Calculated properties

DFT (r2SCAN) gives EuTa2S6 (P-1) a volume of 23.5 A^3/atom.

DFT (r2SCAN) predicts that FeAs (P63/mmc) has a volume of 15.1 A^3/atom. Measurements on FeAs (Pnma) find a volume of 13.81 Å³/atom (diffraction).

r2SCAN+U gives LiNbO3-type MnSnO3 a volume of 11.8 A^3/atom. As measured, MnSnO3 (R-3) has a volume of 12.02 Å³/atom (diffraction).

a test of r2SCAN+U's magnetic order (no splitting calculated) predicts that BaCoP2O7 (P-1) has a mean altermagnetic spin-splitting energy calculated with the HSE06 hybrid functional of 0.000 eV.

r2SCAN+rVV10 gives TaC2O6 (P-1) a volume of 12.9 A^3/atom.

DFT (r2SCAN) gives Cu2AtI (I-42d) a volume of 28.8 A^3/atom.

rev-vdW-DF2 predicts that CH2ClF (P21) has a magnetic moment of 0.00 μB per atom.

r2SCAN+rVV10 predicts that LaHfSbO5 (P21/c) has a magnetic moment of 0.00 μB per atom.

r2SCAN+U predicts that Na4LiMnOF5 (R3m) has a crystal density of 2.98 g cm⁻³ and an energy relative to competing phases of 64 meV per atom.

r2SCAN+U gives GaMoO3 (P63/mmc) a calculated E_gap of 2.13 eV.

DFT (r2SCAN) gives the (100) face of HfOs (Pm-3m) an E_vac − E_F of 3.33 eV.

r2SCAN+D4 gives Sb2As2Se3 (R-3m) a G of 24 GPa and a tensile modulus of 58 GPa.